With HSE06, we obtain for a TaAgRb2S4(0 1 0) slab [Fddd, no. 70] (film thickness 10.1 Å) a surface formation energy of 0.21 J m-2.
With HSE03, we obtain for a Zr4GeC2As(11-20) slab [P-6m2, no. 187] (film thickness 6.7 Å) a theoretical band-gap energy of 0.00 eV.
With rev-vdW-DF2, we obtain for a sheet of SnP2O6F2 [P-3] (1 layer) a theoretical smallest valence-to-conduction band gap at the same k-point of 4.710 eV.
Calculations on a neutral Sb interstitial in LaRhSb2 [C2/m] (32-atom cell, from the pure elements) with TM (remark: doubtful: it includes the strain energy of another functional's geometry) yield a formation energy of 1.22 eV.
Calculations on PdKCsH2 [I4mm, no. 107] with LDA yield a volume per atom of 21.7 Å³/atom.
Calculations on a 2D sheet of WSSe [Pnma, no. 62] (3 monolayers) with r2SCAN+D3(BJ) yield an average nearest-neighbor distance ⟨dNN⟩ of 2.443 Å, a thickness excluding van der Waals radii of 16.34 Å and an average spacing between neighboring layers of 6.454 Å.
With HSE06, we obtain for OsK2O2Cl4 [I4/mmm, no. 139] a lattice constant a of 7.129 Å, a c lattice constant of 8.850 Å, a mass density of 3.266 g cm⁻³, an average nearest-neighbor distance ⟨dNN⟩ of 2.382 Å and a minimum nearest-neighbour distance of 1.719 Å. Measurements on it find a = 6.991, c = 8.752 Å (diffraction) and a density of 3.42 g/cm³.
Calculations on NbW3Mo2 [P4/mmm] with HSE06 yield a theoretical band-gap energy of 0.00 eV.